Computed values

1. La$_{3}$YAl$_{4}$S$_{12}$ in Pm: DFT-r2SCAN (remark: without LO-TO splitting) ω$_{max}$(Γ) 365 cm⁻¹
2. chalcopyrite CuBSe$_{2}$: PET-OMat-S (machine-learned potential) (remark: without LO-TO splitting) ω$_{max}$(Γ) 566 cm⁻¹
3. CsScS$_{2}$ in R-3m: PET-MAD-S 1.6 (machine-learned potential) (remark: without LO-TO splitting) ω$_{max}$(Γ) 324 cm⁻¹
4. Ga$_{2}$AlAsSb$_{2}$ in P3m1, at the lattice parameters of Ga$_{2}$AlPSb$_{2}$: DFT-HSE06 (remark: without LO-TO splitting) ω$_{max}$(Γ) 351 cm⁻¹
5. Sr3Sc2O5S in P4/mmm, +2.25% biaxial strain in the (001) plane, other dimensions held: DFT-r2SCAN (remark: without LO-TO splitting) ω$_{max}$(Γ) 734 cm⁻¹
6. Sr2GeSe4 in Ama2, -2.25% biaxial strain in the (001) plane, other dimensions held: DFT-r2SCAN (remark: without LO-TO splitting) ω$_{max}$(Γ) 290 cm⁻¹
7. LaCeIr$_{2}$Ga$_{6}$ in Amm2, +2% equibiaxial strain in (001), other strain components zero: DFT-r2SCAN (remark: without LO-TO splitting) ω$_{max}$(Γ) 240 cm⁻¹
8. Ag$_{2}$HgSiTe$_{4}$ in I-42m: DFT-r2SCAN (remark: without LO-TO splitting) ω$_{max}$(Γ) 343 cm⁻¹
9. BaSrO$_{4}$ in Cmmm: MACE-MPA-0 (machine-learned potential) (remark: without LO-TO splitting) ω$_{max}$(Γ) 915 cm⁻¹
10. VTaCSe2 in P3m1, +1.5% biaxial strain in the (11-20) plane: HSE06+D3(BJ) (remark: without LO-TO splitting) ω$_{max}$(Γ) 627 cm⁻¹
11. rhombohedral graphite (C) in R-3m, +2% uniaxial strain along [11-20], other dimensions held: r2SCAN+rVV10 (remark: without LO-TO splitting) ω$_{max}$(Γ) 1549 cm⁻¹; vs measured: unstrained C (diamond, Fd-3m): highest zone-centre phonon 1332 cm⁻¹ (single crystal, T2g, Raman)
12. Cs$_{2}$ZrBr$_{5}$I in I4mm: DFT-r2SCAN (remark: without LO-TO splitting) ω$_{max}$(Γ) 224 cm⁻¹
13. Li2ZnGeTe4 in I-4: DFT-r2SCAN (remark: without LO-TO splitting) ω$_{max}$(Γ) 332 cm⁻¹
14. AlVO$_{4}$ in C2/m: DFT-PBEsol (remark: without LO-TO splitting) ω$_{max}$(Γ) 963 cm⁻¹
15. ZrGeO$_{4}$ in Cmmm: DFT-PBEsol (remark: without LO-TO splitting) ω$_{max}$(Γ) 781 cm⁻¹; vs measured: ZrGeO4 (I41/a): highest zone-centre phonon 802 cm⁻¹ (powder, Raman spectroscopy)
16. MgGa2Ge in P4/mmm: WC (remark: without LO-TO splitting) ω$_{max}$(Γ) 221 cm⁻¹
17. In$_{3}$Al$_{2}$P$_{5}$ in Imm2: DFT-PBEsol (remark: without LO-TO splitting) ω$_{max}$(Γ) 424 cm⁻¹
18. B2 RuAl, under uniaxial strain of -3% in the [111] direction: DFT-PBEsol (remark: without LO-TO splitting) ω$_{max}$(Γ) 369 cm⁻¹
19. In$_{4}$PSb$_{3}$ in R3m, (0001) in-plane biaxial strain of -3%: DFT-PBEsol (remark: without LO-TO splitting) ω$_{max}$(Γ) 300 cm⁻¹
20. Ta$_{3}$Mn in P4/mmm: DFT-r2SCAN (remark: without LO-TO splitting) ω$_{max}$(Γ) 267 cm⁻¹
21. F in Cmce, at 2 GPa: r2SCAN+D3(BJ) (remark: without LO-TO splitting) ω$_{max}$(Γ) 1016 cm⁻¹
22. CdZn$_{2}$Te$_{3}$ in Cc, (001) in-plane biaxial strain of -1.5%: DFT-PBEsol (remark: without LO-TO splitting) ω$_{max}$(Γ) 191 cm⁻¹
23. SrOCl in C2/m, at the lattice parameters of CaOCl: rVV10 (remark: without LO-TO splitting) ω$_{max}$(Γ) 838 cm⁻¹
24. Cd$_{4}$ZnS$_{2}$Te$_{3}$ in R3m: Stillinger-Weber (force field) (remark: without LO-TO splitting) ω$_{max}$(Γ) 353 cm⁻¹
25. ZrTi$_{5}$N$_{6}$ in P-3m1: PET-OMAD-S (machine-learned potential) (remark: without LO-TO splitting) ω$_{max}$(Γ) 616 cm⁻¹
26. RuAl2 in I4/mmm: N12 (remark: without LO-TO splitting) ω$_{max}$(Γ) 448 cm⁻¹
27. Bi$_{2}$Sb$_{4}$O$_{8}$Te in P-1: DFT-r2SCAN (remark: without LO-TO splitting) ω$_{max}$(Γ) 694 cm⁻¹
28. 2-MnP$_{4}$, (010) in-plane biaxial strain of -2%: DFT-PBEsol (remark: without LO-TO splitting) ω$_{max}$(Γ) 578 cm⁻¹
29. Li$_{4}$ZrS$_{4}$ in I-42m: DFT-r2SCAN (remark: without LO-TO splitting) ω$_{max}$(Γ) 460 cm⁻¹
30. MnIr3 in Pm-3m: DFT (LDA) (remark: without LO-TO splitting) ω$_{max}$(Γ) 192 cm⁻¹
31. K2NiF4-type Rb2ZnF4 in I4/mmm: DFT-PBEsol (remark: without LO-TO splitting) ω$_{max}$(Γ) 360 cm⁻¹
32. PdAu$_{4}$Sn in C2/m, (010) in-plane biaxial strain of +0.75%: SevenNet-l3i5 (machine-learned potential) (remark: without LO-TO splitting) ω$_{max}$(Γ) 122 cm⁻¹